First-principles data

r²SCAN+D3(BJ) run on BiSb₃S₄Te₂ (space group Cm) finished: volume = 27.5 Å3/atom
PET-OMat-S (machine-learned potential) run on Ir₂PtNi (space group I4̄m2) finished: volume = 13.9 Å3/atom
optB88-vdW run on ordered AlP₀.₆Sb₀.₄ (space group R3m) finished: volume = 24.3 Å3/atom
r²SCAN+D3(BJ) run on Be₄Si₃CN₈ (space group C2), -3.6% axial strain in the [001] direction finished: volume = 7.8 Å3/atom
DFT-HSE06 run on Ta₂CoAl₃ (space group R3̄m), +1% axial strain in the [112̄0] direction finished: volume = 14.5 Å3/atom
DFT-PBEsol run on Hf₂PtNi (space group Amm2) finished: volume = 17.2 Å3/atom
DFT-HSE06 run on Sn₂PbSi (space group P6̄m2) finished: volume = 32.3 Å3/atom
DFT-r2SCAN run on Cu₂O (space group Pn3̄m), -3% axial strain in the [110] direction finished: volume = 12.7 Å3/atom; vs experiment: unstrained Cu2O (Pn-3m): volume 12.97 Å³/atom (diffraction)